DFT results

Calculations on Mg4SiGe [R-3m, no. 166] ((0001) in-plane biaxial strain of -0.8%) with PET-MAD-S 1.6 (machine-learned potential) yield a lowest zone-center optical phonon frequency (negative if imaginary) of 116.5 cm⁻¹. Calculations on NaZn2Ge2 [I4/mmm, no. 139] (-2% [001] uniaxial strain) with PBEsol yield a lowest zone-center optical phonon frequency (negative if imaginary) of 43.86 cm⁻¹. With PBE, we obtain for alpha-Al2O3 [R-3c] (-2.4% biaxial strain in the (0001) plane) a lowest zone-center optical phonon frequency (negative if imaginary) of 299.9 cm⁻¹ and an average ε∞ of 3.212. In experiments on unstrained Al2O3 (R-3c), the electronic permittivity is 3.1 (single crystal, 300 K). Calculations on Ta2Nb3N5 [P-6m2, no. 187] (under biaxial strain of -2.25% in the (0001) plane, other dimensions fixed) with r2SCAN yield a lowest zone-center optical phonon frequency (negative if imaginary) of 97.59 cm⁻¹. Calculations on ScGaAl2O6 [R3, no. 146] with MACE-MPA-0 (machine-learned potential) yield a lowest zone-center optical phonon frequency (negative if imaginary) of 183.8 cm⁻¹. With PBE, we obtain for a sheet of GeS (remark: doubtful: it relaxed to a cell whose proportions differ from the given one's by over 8%) a lowest zone-center optical phonon frequency (negative if imaginary) of 86.81 cm⁻¹. With PBEsol, we obtain for LiAlO2 [P41212] a lowest zone-center optical phonon frequency (negative if imaginary) of 122.9 cm⁻¹, an average ε∞ of 2.780, an orientationally averaged refractive index in the long-wavelength limit of 1.667 and an extraordinary minus ordinary refractive index of -0.020. Measurements on it find a refractive index of 1.6197 (γ, single crystal, at 633 nm, in the basal plane). Calculations on La3BiO4Cl4 [I4mm, no. 107] with MACE-MPA-0 (machine-learned potential) yield a lowest zone-center optical phonon frequency (negative if imaginary) of 76.28 cm⁻¹. With PBEsol, we obtain for ThCN [C2/m] (-1% biaxial strain in the (100) plane) a lowest zone-center optical phonon frequency (negative if imaginary) of 93.08 cm⁻¹, an average ε∞ of 7.595 and an orientationally averaged refractive index in the long-wavelength limit of 2.756. With SevenNet-l3i5 (machine-learned potential), we obtain for ReO3-type tungsten trioxide (+0.8% [001] uniaxial strain) a lowest zone-center optical phonon frequency (negative if imaginary) of -177.0 cm⁻¹. With PBEsol, we obtain for CeO2 [I41/amd] a lowest zone-center optical phonon frequency (negative if imaginary) of 111.1 cm⁻¹, an average ε∞ of 5.730 and an orientationally averaged refractive index in the long-wavelength limit of 2.394. In experiments on CeO2 (Fm-3m), the electronic permittivity is 5.31 (single crystal, transmissivity and reflectivity) and the refractive index is 2.4. With Tersoff (force field), we obtain for silica (SiO2) [P6322, no. 182] (under 4 GPa) a lowest zone-center optical phonon frequency (negative if imaginary) of -212.0 cm⁻¹.